Calculated properties

DFT-HSE06 gives the (110) surface of WPd4Au in Pmmm (6.8 Å film) a computed VBM–CBM gap of 0.0 eV.
HISS predicts that the (11-20) surface of BaOsF6 in R-3 (11.2 Å film) has a computed VBM–CBM gap of 3.1 eV.
HISS gives CoIn in P6/mmm a computed VBM–CBM gap of 0.0 eV.
WC predicts that the (110) surface of Ti$_2$Mo$_2$Ru in I4/mmm (film 4.4 angstroms in thickness) has a computed VBM–CBM gap of 0.0 eV.
DFT-PBEsol gives NaCN in Pnma a computed VBM–CBM gap of 5.8 eV.
DFT-r2SCAN gives the (10-10) surface of Cs$_2$PbCl$_6$ in P-3m1 (film 12.6 angstroms in thickness) a computed VBM–CBM gap of 1.8 eV.
TASK predicts that the (11-20) surface of RbAu$_3$Si in R3m (film 13.6 angstroms in thickness) has a computed VBM–CBM gap of 0.0 eV.
DFT-HSE06 gives the (100) surface of YbNi2Ge2 in I4/mmm (6.0 Å film) a computed VBM–CBM gap of 0.0 eV. Experimentally, bulk YbNi2Ge2 (I4/mmm) has a band gap of 0 eV (a metal, no gap).